Computed values

Formula & Space group & Case & Method & Remark & Result & lab value \\
\hline
WSSe & - & 2D sheet, in-plane strain: +1%, biaxial & PBE+SOC & doubtful & CBM depth below vacuum 3.56 eV & - \\
In2GaSb3 & P3m1, trigonal & - & PBE+D3(BJ) & - & min. optical phonon freq. at Γ (imag. as negative) 29.70 cm⁻¹ & - \\
TiIrO4 & I-4m2, tetragonal & - & DFT-PBE & - & electronic density of states near the Fermi level (within about 0.2 eV) 0.600 states/eV per atom & - \\
cubic double perovskite Sr2MnWO6 & Fm-3m, cubic & - & AM05 & - & electronic density of states near the Fermi level (within about 0.2 eV) 0.230 states/eV per atom; degree of spin polarisation around E_F 23.19 %; largest atomic spin magnetic moment 4.229 Bohr magnetons & Sr2MnWO6 (P21/c): ordered moment 4.54 μB (for Mn, 2.4 K, neutron powder diffraction) \\
In5GaSb6 & C2/m, monoclinic & 0.5 GPa & DFT-r2SCAN & - & calculated band gap 0.00 eV & - \\
cubic perovskite lanthanum aluminum oxide & - & +1.5% (110) biaxial strain & SCAN & - & atomic volume 11.0 Å^3/atom & unstrained LaAlO3 (Pm-3m): volume 11.11 Å³/atom (diffraction) \\
Ga5PAs4 & R3m & -1% biaxial strain in the (0001) plane & DFT-PBE & - & lattice parameter a 3.990 Å; length of lattice vector c 49.55 Å; ρ 4.952 g cm⁻³; ⟨d_NN⟩ 2.441 Å; minimum first-shell distance around P 2.387 Å; maximum first-shell P–neighbour separation r_max 2.425 Å & - \\
RuNiI6 & - & 2D sheet & DFT-PBEsol & doubtful & largest atomic spin magnetic moment 0.503 Bohr magnetons & - \\
GdPd2P2 & I4/mmm & - & DFT-PBE & - & ρ 8.497 g cm⁻³; ⟨d_NN⟩ 2.502 Å; lattice parameter a 4.124 Å; length of lattice vector c 9.929 Å; mean Gd-site bond distance (CN = 16) 3.173 Å & a = 4.08, c = 9.86 Å (ThCr2Si2-type tetragonal, 300 K, powder XRD) \\
Pt2Ga3 & P-3m1, trigonal & - & DFT-PBE & - & E_form -0.59 eV per atom & - \\
FeCoNi2 & P-3m1, trigonal & - & EAM (force field) & without LO-TO splitting & highest optical phonon frequency at Γ 310 cm⁻¹ & - \\
ordered W0.5Mo0.5S2 & P-6m2, hexagonal & +2% (0001) biaxial strain & DFT-HSE06 & - & calculated band gap 1.09 eV & unstrained W0.5Mo0.5S2 (alloy, P63/mmc): band gap 1.4 eV (photoluminescence at ambient conditions) \\
RbYOSe & Pmm2, orthorhombic & - & DFT-PBE & doubtful & hole effective mass (harmonic mean over directions) 0.632 mₑ & - \\
Sr2ZnN2 & I4/mmm, tetragonal & (001) plane strained biaxially by +2%, remaining dimensions unchanged & DFT-PBE & without LO-TO splitting & highest optical phonon frequency at Γ 625 cm⁻¹ & - \\
Ba2Bi2Te5 & P-3m1, trigonal & - & optB88-vdW & - & calculated band gap 0.00 eV & - \\
ordered LuGa0.5Al0.5O3 & R3, rhombohedral & - & PBE+D3 & - & calculated band gap 4.12 eV & - \\
W2MoSi6 & C222 & - & DFT-HSE06 & - & calculated band gap 0.36 eV & - \\
MnCoFe6 & Pmm2 & - & DFT-PBEsol & - & E_form -0.02 eV per atom & - \\
RuCo6 & Cmcm & - & DFT-PBEsol & - & calculated band gap 0.00 eV & - \\
W2MoReSe8 & Pmm2, orthorhombic & - & r2SCAN+rVV10 & - & atomic volume 20.7 Å^3/atom & - \\
Y4N3F3 & P2/m, monoclinic & - & SevenNet-0 (machine-learned potential) & - & E_form -2.43 eV per atom & - \\
orthorhombic perovskite barium titanium oxide & - & +2.4% (001) biaxial strain & DFT (LDA) & - & atomic volume 12.7 Å^3/atom & unstrained BaTiO3 (Amm2): volume 12.85 Å³/atom (diffraction) \\
Ge3C & P3m1 & - & DFT-PBEsol & - & electronic density of states near the Fermi level (within about 0.2 eV) 0.143 states/eV per atom & - \\
BiSbSeTe2 & - & 2D sheet & DFT-PBEsol & - & average in-plane Young's modulus Y_2D 56.07 N/m & - \\
VMoZn6 & P4/mmm, tetragonal & (100) plane strained biaxially by +2.4%, remaining dimensions unchanged & DFT-PBEsol & - & ⟨d_NN⟩ 2.686 Å; minimum first-shell distance around V 2.681 Å; maximum first-shell V–neighbour separation r_max 2.715 Å & - \\
Ga3N2P & P3m1, trigonal & - & DFT-PBEsol & - & E_form -0.32 eV per atom & - \\
Sc2In2GaN5 & R3m & - & MACE-MPA-0 (machine-learned potential) & - & E_form -0.64 eV per atom & - \\
ZrVC2 & P4/mmm, tetragonal & - & DFT-PBEsol & - & bulk modulus K 258 GPa & - \\
In2AlP2As & P3m1 & -3% biaxial strain in the (0001) plane & DFT-PBE & - & calculated band gap 0.88 eV & - \\
SrCuVF6 & P-31c, trigonal & - & PBE+U & - & atomic volume 15.4 Å^3/atom & - \\
ZrWO5 & Pm, monoclinic & +1% (001) biaxial strain & DFT-PBEsol & - & atomic volume 13.9 Å^3/atom & - \\
ordered Mg0.125Hg0.125Zn0.75S & P3m1, trigonal & - & DFT (LDA) & - & CBM effective mass 0.17 mₑ & - \\